First-principles data

Task: estimate the B3LYP result for Hg3Bi2S2Cl8 (C2/m).
Answer: theoretical electronic band gap 3.9 eV
Experiment gives Hg3Bi2S2Cl8 (C2/m) an optical gap of 3.26 eV (at an unstated temperature, by optical measurement).

Q: What does LC-ωPBE give for InCdCsTe3 (C2/c) (geometry from r2SCAN plus rVV10 nonlocal correlation)?
A: The theoretical electronic band gap is 6.5 eV.
In the lab, InCdCsTe3 (C2/c) shows a band gap of 1.78 eV (direct).

Task: estimate the r²SCAN+D4 result for CuCsS6 (P-1).
Answer: unit-cell edge length a 7.166 Å, b-axis length 10.695 Å, unit-cell parameter c 11.168 Å, unit-cell parameter α 74.35 deg, angle β between lattice vectors a and c 85.49 deg and angle between the a and b axes 78.22 deg

Q: What does vdW-DF2 give for KV4O10 (Cmcm)?
A: The average volume per atom is 14 Å³/atom.
Measurements on it find a volume of 13.26 Å³/atom (diffraction).